DFT results

DFT (LDA) gives BaSrAuSb (barium strontium gold antimonide) (space group F-43m, No. 216) a cell volume per atom of 30 Å3/atom. r²SCAN+rVV10 predicts that SrCaMn4Ge4 (strontium calcium manganese germanide) (space group Cmmm, No. 65) has a calculated energy band gap of 0.0 eV. Measurements on unstrained SiC (6H, P63mc) find a thermal conductivity of 490 W/(m K) (298 K). DFT-r2SCAN predicts that SiC (space group Imm2) (-1.5% biaxial strain in the (001) plane) has a lowest zone-center optical phonon frequency (negative if imaginary) of 320.5 cm-1, an average lattice thermal conductivity at 300 K of 292.8 W/(m K) and an orientation-averaged phonon thermal conductivity at 300 K for isotopically pure material of 318.0 W/(m K). WC predicts that LaPdMnGe2 (lanthanum palladium manganese germanide) (space group I-4m2, No. 119) has a mean density of states in a window of roughly ±0.2 eV centred on E_F of 0.474 states/eV per atom, a spin polarization ratio near the Fermi energy of -1.43 % and a largest atomic spin magnetic moment of 3.468 μ_B. vdW-DF-cx gives CdNiC2O6 (space group R-3) a hole effective mass (harmonic mean over directions) of 2.119 m0 and a largest atomic spin magnetic moment of 1.586 μ_B. DFT-r2SCAN gives Au2SrBa4S2O6 (space group C2/m, No. 12) a maximum zone-centre vibrational frequency of the computational cell of 524.3 cm-1. PET-OMAD-S (machine-learned potential) gives α-PbO2-type germanium dioxide (+1.8% shear strain between [001] and [010]) a lowest zone-center optical phonon frequency (negative if imaginary) of 185.5 cm-1. WC gives Pt3Al (space group Pm-3m) a cell volume per atom of 15 Å3/atom. MACE-MPA-0 (machine-learned potential) predicts that LiScIrAs (lithium scandium iridium arsenide) (space group F-43m, No. 216) has a longitudinal sound velocity v_l (polycrystalline) of 5.019 km/s, a polycrystalline shear wave velocity of 2.252 km/s and an elastic Debye temperature θ_D of 305.2 K. DFT-r2SCAN gives the Fe-Pd compound FePd5 (space group P-62m, No. 189) (remark: without LO-TO splitting) a highest-frequency Γ mode without LO–TO splitting of 223 cm-1. Measurements on unstrained CdTe (F-43m) find a volume of 34.01 Å³/atom (diffraction). SCAN gives wurtzite cadmium telluride (space group P6_3mc, No. 186) (-1% uniaxial strain along [0001]) a cell volume per atom of 35 Å3/atom. DFT-PBEsol gives Ba3Mg2Cu2P4 (barium magnesium copper phosphide) (space group P-3m1, No. 164) a Hill-averaged shear modulus G_H of 38.97 GPa, a VRH-averaged elastic modulus E of 96.24 GPa, a single-crystal elastic constant C11 of 111.5 GPa, a single-crystal elastic constant C12 of 33.58 GPa, a single-crystal elastic constant C13 of 37.86 GPa and a single-crystal elastic constant C33 of 103.0 GPa. TASK predicts that LiTl2GaF6 (lithium thallium gallium fluoride) (space group P-3m1, No. 164) (remark: doubtful) has a hole effective mass (harmonic mean over directions) of 1.838 m0. DFT-r2SCAN predicts that ZrNbC2 (space group R3m) has a mean density of states in a window of roughly ±0.2 eV centred on E_F of 0.517 states/eV per atom and an avg. Fermi velocity v_F of 2.984 10⁵ m/s. PET-OMAD-S (machine-learned potential) gives KGeSb (space group P6_3mc, No. 186) a lowest zone-center optical phonon frequency (negative if imaginary) of 36.40 cm-1. PET-MAD-S 1.6+D3(BJ) (machine-learned potential) predicts that Na2AgCuTe2 (sodium silver copper telluride) (space group P-6m2, No. 187) has a formation energy of -0.6 eV atom⁻¹.